First-principles data

At the DFT-PBE level, NdCoPb4 in Cmcm, No. 63 shows a V/N of 26.7 A^3/atom.

According to rigid-ion Morse (force field), cubic barium metatitanate (-4.5% isotropic strain within the (001) plane) has a V/N of 12.4 A^3/atom. As measured, unstrained BaTiO3 (Pm-3m) has a volume of 12.87 Å³/atom (diffraction).

According to rVV10, Mn2SSe in P4mm, No. 99 (+1% isotropic strain within the (001) plane) has a V/N of 21.1 A^3/atom.

According to DFT-PBE, FeCo9 in Amm2, No. 38 (under uniaxial strain of -3% in the [010] direction) has a V/N of 10.8 A^3/atom.

According to CHGNet 0.3.0 (machine-learned potential), WTiO4 in Cmmm, No. 65 (remark: doubtful: it relaxed to a cell whose proportions differ from the given one's by over 8%) has a V/N of 11.5 A^3/atom.

At the PET-OMat-S (machine-learned potential) level, B2 ScPt shows a V/N of 18.1 A^3/atom. When ScPt (Pm-3m) is measured, the volume is 17.45 Å³/atom (diffraction).

At the PET-MAD-S 1.6 (machine-learned potential) level, ilmenite-type magnesium metagermanate (under uniaxial strain of +0.75% in the [11-20] direction) shows a V/N of 9.7 A^3/atom. Experimentally, unstrained MgGeO3 (R-3) has a volume of 9.67 Å³/atom (diffraction).

According to PET-OMAD-S (machine-learned potential), Li6PAs in P-6m2 has a V/N of 15.0 A^3/atom.